First-principles data

Within optB88-vdW, MoGeSi (space group I4mm, No. 107) is found to have an electronic DOS in a window of about ±0.2 eV centered on the Fermi energy of 0.147 states/eV per atom.

Within DFT-PBE, neutral O in an interstitial position (O_i) in D019 WCo3 (24-atom cell) is found to have a largest displacement of a host atom of 0.317 angstrom.

A Sb atom occupying a Nb lattice site (SbNb) in ordered Ta0.5Nb0.5C (space group P-6m2, No. 187) (1 in 9) was studied in DFT (LDA), where its lattice parameter a equals 3.022 angstrom, its c-axis lattice parameter equals 5.701 angstrom, its average distance from the dopant site to its 6 nearest neighbors equals 2.424 angstrom and its ΔV_atom/V_atom equals 1.276 %.

Neutral H in an interstitial position (H_i) in TeSe (space group C2, No. 5) (36-atom cell) was studied in DFT-PBE, where its largest displacement of a host atom equals 0.332 angstrom.

The (11-20) face of 15R-ZnS (3.8 Å film) was studied in DFT (LDA), where its ionisation energy equals 6.20 eV. In experiments on ZnS (phase not stated), the ionisation energy is 7.5 eV (photothreshold).

A neutral N interstitial in ZrSi2 (space group Fddd) (36-atom cell) was studied in DFT-PBE, where its largest displacement of a host atom equals 0.277 angstrom.

Within DFT-PBE, a neutral N-on-Al antisite in YAl2N3 (space group P-3m1) (24-atom cell) is found to have a mean outward NN displacement Δr around the defect of -0.024 angstrom and a largest displacement of a host atom of 0.240 angstrom.

Au2AlSn (space group P-6m2, No. 187) was studied in DFT (LDA), where its electronic DOS in a window of about ±0.2 eV centered on the Fermi energy equals 0.284 states/eV per atom and its average band velocity magnitude at EF equals 10.73 10⁵ m/s.

An Al atom occupying a Zn lattice site (AlZn) in Be4PdZn (space group F-43m, No. 216) (1 in 4) was studied in vdW-DF-C09 (remark: doubtful: it includes the strain energy of another functional's geometry), where its ΔE_sub equals -0.28 eV.

Within PBEsol+D3(BJ), a nanosheet of 4H-SnS2 (space group P63mc, No. 186) (3 layers) is found to have an E_vac − E_CBM of 5.45 eV. Experiment gives SnS2 (P-3m1) an electron affinity of 4.2 eV.

Within DFT-HSE06, the (001) face of rock-salt SnSe (12.0 Å film) is found to have a calculated direct band gap of 1.078 eV. Experiment gives bulk SnSe (orthorhombic (GeS-type, Pnma)) a smallest direct gap of 1.07 eV (single crystal, 20 K, photoreflectance).

Within revPBE, the (100) surface of ZrO2 (space group P42/nmc) (5.4 Å film) is found to have an ionisation energy of 4.81 eV.

A neutral Te antisite on the Ga site (TeGa) in Ge2SbGaTe5 (space group P3m1, No. 156) (36-atom cell, from the pure elements) was studied in rev-vdW-DF2, where its E_form equals 0.58 eV.

Within DFT-PBEsol, CaAg (space group Cmcm) is found to have an average volume per atom of 25.9 Å3/atom. As measured, it has a volume of 27.05 Å³/atom (diffraction).

The (010) face of W3Ag (space group Cmmm, No. 65) (8.8 Å film) was studied in DFT-PBEsol, where its electronic DOS in a window of about ±0.2 eV centered on the Fermi energy equals 0.846 states/eV per atom.

Within DFT-PBEsol, a Zn atom occupying an Al lattice site (ZnAl) in YInScAlO6 (space group R3, No. 146) (1 in 4) is found to have a ΔE_sub of 6.00 eV.

Within DFT-PBEsol, a Sn atom occupying an Al lattice site (SnAl) (site 3 of 3) in TiTaAl6 (space group Cmmm, No. 65) (1 in 24) is found to have a ΔE_sub of 0.81 eV.

Within DFT-PBEsol, a neutral Hf monovacancy (VHf) in monoclinic HfO2 (24-atom cell) is found to have a calculated largest spacing between adjacent energy levels near the Fermi level of 4.453 eV and a calculated HOMO-LUMO energy gap ΔEHL of 0.000 eV. In the lab, undoped HfO2 (monoclinic, P21/c) shows a band gap of 6.0 eV (approximate).

Within DFT-PBEsol, a N atom occupying an O lattice site (NO) (next to 2 Nb) in K2SbNbO6 (space group Amm2, No. 38) (16.7% N) is found to have a net μ_spin per cell of 1 μ_B.

Within MACE-MPA-0+D3(BJ) (machine-learned potential), In3Sb3SeS8 (space group Cm) is found to have an average volume per atom of 23.0 Å3/atom.

Within DFT-PBE, a neutral Sb antisite on the Bi site (SbBi) (site 1 of 3) in a sheet of Bi3SbTe6 (20-atom cell, from the pure elements) is found to have an E_form of 0.29 eV.

YNbO4 (space group P21, No. 4) was studied in DFT-HSE06, where its calculated largest spacing between adjacent energy levels near the Fermi level equals 4.273 eV and its calculated HOMO-LUMO energy gap ΔEHL equals 4.273 eV. In experiments on YNbO4 (C2/c), the band gap is 4.1 eV (powder, absorption edge and luminescence excitation).

Within DFT-PBE, neutral H in an interstitial position (H_i) in ordered Sn2.25Si0.75O4 (space group C222, No. 21) (28-atom cell) (remark: doubtful) is found to have a net μ_spin per cell of 0.498 μ_B and a maximum spin magnetic moment on a single atom of 0.094 μ_B.

Within r2SCAN+D3(BJ), a nanosheet of TiSnSSe3 (space group Pm, No. 6) (2 layers) is found to have a mean nearest-neighbor separation of 2.533 angstrom, a thickness d from the bottommost to the topmost atom of 9.230 angstrom and an average spacing between neighboring layers of 6.124 angstrom.

Within DFT (LDA), a nanosheet of 2H-TaS2 (1 layer) is found to have a WF of 6.17 eV. Experiment gives TaS2 (P63/mmc) a work function of 5.6 eV.

B2NAs (space group C2/m, No. 12) was studied in DFT (LDA) (remark: doubtful: it includes the strain energy of another functional's geometry), where its enthalpy of formation equals -0.23 eV atom⁻¹.

Within PET-MAD-S 1.6 (machine-learned potential), the (11-20) face of Si2CGe (space group R3m, No. 160) (5.0 Å film) (remark: doubtful: the cells may differ in a second way, such as a distortion that only some of them made, so their differences needn't come from the stated change) is found to have a γ_surf of 0.90 J/m².

Within DFT (LDA), a P atom occupying a Si lattice site (PSi) (next to 4 C) in GeSi3C3Sn (space group Cm, No. 8) (16.7% P) is found to have an electronic DOS in a window of about ±0.4 eV centered on the Fermi energy of 0.179 states/eV per atom.

Within DFT-PBEsol, the (001) face of Hf2NbN3 (space group Immm, No. 71) (4.7 Å film) is found to have a mean nearest-neighbor separation of 2.168 angstrom, a vertical distance between the film's topmost and bottommost nuclei of 2.994 angstrom and a minimum atomic pair distance r_min of 2.160 angstrom.

C substituting for N (next to 3 Al and 1 Ga) in Ga4AlN3P2 (space group Cm) (1 in 9) was studied in DFT-r2SCAN, where its electronic DOS in a window of about ±0.4 eV centered on the Fermi energy equals 0.065 states/eV per atom.

The (110) face of half-Heusler ZrCoSb (space group F-43m, No. 216) (4.3 Å film) was studied in DFT-PBE, where its ionisation energy equals 3.84 eV.

Within MACE-MPA-0 (machine-learned potential), a neutral Mo vacancy (site 2 of 3) in Mo3ReS8 (space group Pmm2) (24-atom cell, from the pure elements) (remark: doubtful: it includes the strain energy of another functional's geometry) is found to have an E_form of 4.38 eV.